Computed values

DFT-PBEsol gives tetragonal NiZn a mean atomic volume of 11 Å³ per atom. As measured, it has a volume of 12.19 Å³/atom (diffraction).
DFT-r2SCAN predicts that CsCl-type MgY has a mean atomic volume of 28 Å³ per atom. In the lab, it shows a volume of 27.37 Å³/atom (diffraction).
DFT-PBEsol gives V3Cr [Fm-3m] a mean atomic volume of 12 Å³ per atom.
revTPSS predicts that rocksalt CaO [Fm-3m] has a mean atomic volume of 14 Å³ per atom. Experiment gives it a volume of 13.92 Å³/atom (300 K, diffraction).
DFT-PBEsol gives half-Heusler MgNiSb [F-43m] a mean atomic volume of 18 Å³ per atom.
DFT-PBEsol predicts that GaBP2 [P3m1] (biaxially strained by +1% in the (0001) plane) has a mean atomic volume of 16 Å³ per atom.
DFT-r2SCAN gives zincblende ZnS [F-43m] a mean atomic volume of 20 Å³ per atom. Measurements on ZnS (F-43m) find a volume of 19.09 Å³/atom (diffraction).
DFT-PBE predicts that rocksalt SrS has a mean atomic volume of 28 Å³ per atom. In the lab, it shows a volume of 27.26 Å³/atom (diffraction).
DFT-PBE gives griceite (LiF) a mean atomic volume of 8 Å³ per atom. In experiments on it, the volume is 8.17 Å³/atom (diffraction).
DFT-PBEsol gives D022 HfAl3 [I4/mmm] a mean atomic volume of 17 Å³ per atom.
DFT-PBEsol predicts that ZnCdSeTe [Pmm2] has a mean atomic volume of 28 Å³ per atom.
SCAN predicts that TiAl [P-3m1] has a mean atomic volume of 17 Å³ per atom.
PET-MAD-S 1.6 (machine-learned potential) predicts that perovskite KZnF3 [Pm-3m] (pressure: 3 GPa) has a mean atomic volume of 13 Å³ per atom. Experiment gives KZnF3 (Pm-3m) at ambient pressure a volume of 13.29 Å³/atom (diffraction).
DFT-PBEsol gives ordered InP0.5Sb0.5 [R3m] a mean atomic volume of 30 Å³ per atom.
DFT-r2SCAN gives BaMg2Sb2 [P-3m1] a mean atomic volume of 33 Å³ per atom. Experiment gives BaMg2Sb2 (P-3m1) a volume of 31.92 Å³/atom (diffraction).
PET-OMAD-S (machine-learned potential) gives HfTaC2 [P4/nmm] a mean atomic volume of 12 Å³ per atom.
PET-OMat-S (machine-learned potential) predicts that TiTaCN [P3m1] has a mean atomic volume of 11 Å³ per atom.
PET-OMAD-S (machine-learned potential) gives Cu3Au-type TaIr3 a mean atomic volume of 15 Å³ per atom. Measurements on TaIr3 (Pm-3m) find a volume of 14.70 Å³/atom (diffraction).
DFT-r2SCAN gives zincblende AlAs [F-43m] (biaxially strained by -0.8% in the (110) plane) a mean atomic volume of 23 Å³ per atom. Measurements on unstrained AlAs (F-43m) find a volume of 22.67 Å³/atom (diffraction).
PBEsol+SOC gives half-Heusler ScPtSb [F-43m] a mean atomic volume of 21 Å³ per atom.
DFT-PBEsol gives AgAl [P63/mmc] a mean atomic volume of 16 Å³ per atom. Measurements on AgAl (R-3m) find a volume of 17.18 Å³/atom (diffraction).
DFT-PBEsol gives cubic BaCl2 [Fm-3m] a mean atomic volume of 32 Å³ per atom. Experimentally, BaCl2 (Fm-3m) has a volume of 32.95 Å³/atom (diffraction).
DFT-PBE predicts that half-Heusler ZrNiGe [F-43m] has a mean atomic volume of 17 Å³ per atom.
SCAN predicts that Zn2STe [P-4m2] has a mean atomic volume of 24 Å³ per atom.
DFT-PBEsol predicts that Mo3Ni [Pm-3m] has a mean atomic volume of 14 Å³ per atom.
DFT-r2SCAN gives LaLiGe [P63mc] a mean atomic volume of 24 Å³ per atom.
DFT (LDA) gives alpha-Li2O (biaxially strained by -1% in the (001) plane) a mean atomic volume of 8 Å³ per atom. In experiments on unstrained Li2O (Fm-3m), the volume is 8.26 Å³/atom (diffraction).
vdW-DF-cx predicts that Sc2Ge [P63/mmc] has a mean atomic volume of 19 Å³ per atom.
DFT-PBEsol gives rocksalt TaC (biaxially strained by +1.6% in the (001) plane) a mean atomic volume of 11 Å³ per atom. In the lab, unstrained TaC (Fm-3m) shows a volume of 11.04 Å³/atom (diffraction).
PET-OMAD-S (machine-learned potential) predicts that Ni2RuAl3 [P-3m1] has a mean atomic volume of 12 Å³ per atom.
DFT-PBEsol predicts that delafossite AgInO2 [R-3m] (biaxially strained by +1.2% in the (0001) plane) has a mean atomic volume of 15 Å³ per atom. Experimentally, unstrained AgInO2 (R-3m) has a volume of 14.63 Å³/atom (diffraction).
DFT-PBEsol gives α-quartz SiO2 [P3121] (+3.6% uniaxial strain along [0001]) a mean atomic volume of 13 Å³ per atom. In experiments on unstrained SiO2 (P3221), the volume is 12.56 Å³/atom (diffraction).